Computed values

Calculations on tetragonal Ti₄CoC₄ in #129 with DFT (PBEsol) yield a formation energy from the elements of -0.77 eV atom⁻¹.

Calculations on Rb4Fe3GaO8 in Cc with r²SCAN+U yield a formation energy from the elements of -1.82 eV atom⁻¹.

With DFT (r2SCAN), we obtain for orthorhombic zirconium titanate (ZrTiO₄) in #65 a formation energy from the elements of -3.46 eV atom⁻¹. As measured, ZrTiO4 (alloy, Pbcn) has a formation enthalpy of -2024 kJ/mol (298.15 K, oxide-melt solution calorimetry).

Calculations on tetragonal CsMn₂P₂ in #139 with DFT (r2SCAN) yield a formation energy from the elements of -0.68 eV atom⁻¹.

Calculations on triclinic Mg₃GeO₅ in #2 (NM calculation) with r²SCAN+U yield a formation energy from the elements of -2.69 eV atom⁻¹.

With DFT (r2SCAN), we obtain for Co3Pd4B3 in P63mc a formation energy from the elements of -0.11 eV atom⁻¹.

Calculations on monoclinic AlGe₃N₅ in #4 with hybrid DFT (HSE06) yield a formation energy from the elements of -0.36 eV atom⁻¹.

Calculations on HfAlC in P4/nmm with DFT (r2SCAN) yield a formation energy from the elements of -0.69 eV atom⁻¹.